First-principles data

GGA-PBEsol run on Co2PSb in P-6m2 finished: lattice constant a = 3.557 Å, lattice constant c = 5.077 Å, density = 8.079 g/cm³, mean distance to the nearest neighbour = 2.356 Å
GGA-PBEsol run on InAl3P2As2 in No. 25, +1.5% biaxial strain in the (010) plane finished: calculated band gap = 1.06 eV
r2SCAN+rVV10 run on tungstyl chloride in No. 26, -3% uniaxial strain along [100], other dimensions held (remark: doubtful) finished: mean electron effective mass = 0.67 electron masses
PET-OMAD-S (machine-learned potential) run on Ga3NPAs in No. 156 finished: volume = 17.8 Å³ per atom
GGA-PBEsol run on CeLaH4 in R-3m finished: formation energy = -0.59 eV per atom
SevenNet-0 (machine-learned potential) run on NbSiC2 in No. 156 finished: formation energy = -0.10 eV per atom
GGA-PBEsol run on In2Cu intermetallic in No. 225 finished: density = 7.929 g/cm³, mean distance to the nearest neighbour = 2.712 Å, lattice constant a = 6.263 Å, mean distance from the In site to its 4 nearest neighbours = 2.712 Å
GGA-PBEsol run on C, sheet, +4.8% uniaxial strain in its plane, at right angles to a shortest lattice vector, other dimensions held finished: energy relative to the unstrained cell = 61.48 meV/atom, uniaxial stress, positive in tension = 15.04 N/m
GGA-PBEsol run on beryllium tin oxide (BeSnO2) in No. 122 finished: volume = 11.3 Å³ per atom
HSE06@PBE run on Sn3S2Se in No. 12, -1% uniaxial strain along [001] finished: calculated band gap = 0.49 eV
r²SCAN run on barium tin titanium oxide (Ba2SnTiO6) in No. 38, +0.5% uniaxial strain along [001] (remark: doubtful) finished: hole mass (harmonic mean over directions) = 1.175 m_e
PW91 run on MnMg2In intermetallic in No. 225 finished: volume = 19.9 Å³ per atom
r²SCAN run on MoPt2-type VPt2, -1.2% biaxial strain in the (100) plane finished: calculated band gap = 0.00 eV
HSE06@PBE run on cubic sodium metaniobate finished: calculated band gap = 3.53 eV [observed: band gap = 3.29 eV (cubic perovskite)]
GGA-PBEsol run on Co2FeGa in Fm-3m finished: volume = 11.2 Å³ per atom [observed: volume = 11.80 Å³/atom (diffraction)]
SevenNet-0 (machine-learned potential) run on strontium niobium ruthenium oxide (Sr2NbRuO6) in No. 124 finished: volume = 13.0 Å³ per atom